Calculated properties

r²SCAN gives CoPtAl₂ (space group P2₁) (+0.75% [100] uniaxial strain) a density of states within about 0.2 eV of the Fermi level of 0.227 states/eV per atom, a spin polarisation near the Fermi level of -15.16 % and a largest spin moment on one atom of 1.181 μB. PET-OMat-S (machine-learned potential) gives K₄Cd₄As₂BiSb (space group I4mm) (-2.4% (110) biaxial strain) a volume of 30 Å³/atom. PBEsol predicts that defect chalcopyrite cadmium aluminum selenide ((001)-plane biaxial strain: +1.6%, cell clamped out of plane) has a theoretical band gap of 1.9 eV. Measurements on unstrained CdAl2Se4 (I-4) find a band gap of 3.08 eV (13 K, optical energy gap). PET-OMAD-S (machine-learned potential) predicts that Cu2Sc2Se2TeS (space group P1) has an energy of formation of -1.0 eV/atom. HSE06 predicts that Ga₂AlPSe₃ (space group Cm) has a theoretical band gap of 1.5 eV. MN15-L predicts that Ac₂HfN₂S₂ (space group I4/mmm) (+3% [001] uniaxial strain) has a mean electron mass of 0.41 m_e. MACE-MPA-0 (machine-learned potential) gives V₃W₅ (space group Im3̄m) (-1.2% [111] uniaxial strain) an energy relative to the unstrained cell of 1.510 meV/atom and a uniaxial stress, positive in tension of -2.695 GPa. vdW-DF-C09 predicts that PdCuAuIn (space group Pmmm) (under an applied pressure of 1.5 GPa) has a density of states within about 0.2 eV of the Fermi level of 0.382 states/eV per atom and a mean Fermi velocity of 7.468 10⁵ m/s. PBEsol predicts that TiCu₃ (space group Pm3̄m) has a density of states within about 0.2 eV of the Fermi level of 1.445 states/eV per atom, a mean Fermi velocity of 2.258 10⁵ m/s, a spin polarisation near the Fermi level of 27.24 %, a shear modulus (Hill average) of 34.48 GPa, a Young's modulus (Hill average) of 95.79 GPa and an elastic constant C12 of 135.3 GPa. rMS-RPBEl predicts that Hf₄NbWN₆ (space group Amm2) (remark: doubtful: it includes the strain energy of another functional's geometry) has an energy of formation of -1.2 eV/atom. PBEsol gives Ta₂Sb₂SO (space group P1̄) a volume of 20 Å³/atom. r²SCAN predicts that Al₅NAs₂P₂ (space group R3m) has a volume of 19 Å³/atom.